La2UO6 (space group Immm) by r²SCAN -> calculated band gap 2.03 eV
CoYbC$_{2}$ (space group Amm2) by r²SCAN -> states at the Fermi level per eV per atom of its element (Yb 5d) 0.12, states at the Fermi level per eV per atom of its element (Yb 4f) 0.88, states at the Fermi level per eV per atom of its element (Co 3d) 0.54, states at the Fermi level per eV per atom of its element (C 2p) 0.092
TaZrO$_{4}$ (space group P2$_{1}$/c) by r²SCAN -> log moment slope with log volume 8.58, hydrostatic bulk modulus 233 GPa
Pd$_{6}$Si$_{2}$B (space group P-62m) by r²SCAN -> mean Bader basin volume (Pd) 14.9 Å³, mean Bader basin volume (Si) 11.0 Å³, mean Bader basin volume (B) 7.4 Å³
Ga$_{5}$PtLa$_{2}$ (space group Cmcm) by r²SCAN -> absorption of a small sphere in water (400 to 700 nm) 12 μm²/μm³, absorption of a small sphere in water (700 to 1350 nm) 4.0 μm²/μm³
Am$_{2}$Cs$_{3}$Cl$_{8}$ (space group P-1) by r2SCAN+rVV10 -> states at Fermi level with spin-orbit coupling 0.69 per eV per atom
Pu$_{2}$NaCs$_{3}$Br$_{9}$ (space group P-3m1) by r2SCAN+rVV10 -> volume 37.9 Å³/atom
GeSe (germanium selenide) (space group Cmcm) by r2SCAN+rVV10 -> volume 22.7 Å³/atom; vs observed: GeSe (Pnma): volume 22.91 Å³/atom (diffraction)
TlBi2UO8 (space group Cmmm) by r²SCAN -> volume 15.4 Å³/atom
Mg$_{3}$Si$_{9}$B$_{36}$C (space group R3m) by r²SCAN -> electron mass (in the ab plane) 0.47 m_e, electron mass (along c) 0.36 m_e
CdHg$_{2}$K$_{3}$F$_{9}$ (space group P-3m1) by r2SCAN shifted to the HSE06 gap -> onset of direct absorption at 1 per μm 5.25 eV, calculated onset above band gap 2.17 eV, onset of direct absorption at 10 per μm 5.64 eV, direct absorption at 589 nm 0.00 per μm, efficiency of an ideal solar cell 0.5 μm thick by direct absorption 0.2 %
K2PtAs2 (space group Cmcm) by r2SCAN+rVV10 -> hole mass (along c) 0.16 m_e, hole mass (along b) 12 m_e, hole mass (along a) 16 m_e